Simulation summary

- N3 Nb1 Ti2 [Cmcm, No. 63]: DFT (PBEsol) N(E) within ~0.4 eV of EF 0.403 states/eV per atom, total energy with respect to the I4/mmm-ordered phase -7.396 meV/atom
- In1 N3 Sc1 Y1 [Cmcm, No. 63]: DFT (PBEsol) D_calc 6.313 g cm⁻³, mean nearest-neighbor separation 2.276 Å, a-axis length 4.678 Å, b-axis length 13.95 Å, length of lattice vector c 4.687 Å
- Co1 Ni2 Pt3 Si3 [P3m1, No. 156]: DFT (r2SCAN) N(E) within ~0.2 eV of EF 0.411 states/eV per atom, spin polarization near the Fermi level -25.15 %, largest local spin magnetic moment μ_spin 2.108 Bohr magnetons
- Ni3S4 [Fd-3m]: WC N(E) within ~0.4 eV of EF 0.626 states/eV per atom
- Hf7 Si8 Zr1 [Cmmm, No. 65]: DFT (PBEsol) mean atomic volume 17.0 Å^3/atom
- TaNbC2 [P4/mmm]: DFT (PBEsol) N(E) within ~0.4 eV of EF 0.333 states/eV per atom, total energy with respect to the R-3m-ordered phase 1.128 meV/atom
- Ge1 Hf2 O8 Si1 [I-4, No. 82]: WC directionally averaged hole effective mass (harmonic mean) 1.473 m0
- Ge1 Sb2 Se2 Te2, free-standing 2D crystal: DFT (LDA) mean 2D Young's modulus 93.16 N/m
- C40 chromium disilicide: DFT (r2SCAN) mean atomic volume 11.6 Å^3/atom; vs expt.: volume 12.02 Å³/atom (diffraction)
- Al2 Ba3 Pb2 [Immm, No. 71]: PET-MAD-S 1.6 (machine-learned potential) bulk modulus B 30 GPa
- Ag1 Cu3 O8 [Amm2, No. 38]: DFT (r2SCAN) N(E) within ~0.4 eV of EF 0.434 states/eV per atom
- tantalum pentoxide [C2/m, No. 12]: PBE+U mean atomic volume 18.4 Å^3/atom; vs expt.: Ta2O5 (Pmmm): volume 12.73 Å³/atom (diffraction)
- Ge2 O1 P1 Sb1 [Cm, No. 8], -0.75% biaxial strain in the (100) plane: DFT (PBEsol) calculated energy band gap 0.00 eV
- CuCl2, sheet: PBEsol+U (remark: doubtful: it relaxed to a cell whose proportions differ from the given one's by over 8%) VBM depth below vacuum 7.03 eV
- Al1 Ga1 La2 O6 [R-3, No. 148], at 20 GPa: DFT (PBE) relative volume change -9.054 %
- Hg1 Se1 Te1 Zn1 [P3m1, No. 156]: hybrid DFT (HSE06) calculated minimum direct band gap 0.524 eV
- Co4 Fe3 Ga3 Ni2 [P-3m1, No. 164]: DFT (LDA) calculated energy band gap 0.00 eV
- Ge2In2O5 [P-3m1]: MACE-MPA-0 (machine-learned potential) (remark: doubtful: it includes the strain energy of another functional's geometry) heat of formation -1.21 eV/atom
- Hf1 O6 Sr2 Zr1 [P4/mmm, No. 123], on the lattice of Ba2HfZrO6: HSE03 calculated minimum direct band gap 5.062 eV
- O4 Ti1 W1 [Cmmm, No. 65], at 6 GPa: DFT (PBE) calculated energy band gap 0.00 eV
- GaSc4Al2N7 [I4mm]: PET-MAD-S 1.6+D3(BJ) (machine-learned potential) mean atomic volume 10.1 Å^3/atom
- face-centered cubic palladium: DFT (PBE) D_calc 11.55 g cm⁻³, mean nearest-neighbor separation 2.786 Å, a-axis length 3.940 Å, ⟨d⟩ from the Pd site to its 12 NNs 2.786 Å; vs expt.: density 12 g/cm³ (near STP), a = 3.89 Å (fcc, 298 K)
- K1 La1 O6 Sn2 [P4/mmm, No. 123], +2% biaxial strain in the (001) plane: DFT (r2SCAN) elastic strain energy 10.06 meV/atom, mean in-plane normal stress in the tension-positive convention 6.113 GPa
- Co1 Pd1 Si2 [P2_1/m, No. 11]: DFT (PBE) minimum distance from Pd to its nearest neighbors 2.456 Å, longest Pd–X distance (X = first-shell neighbor) 2.889 Å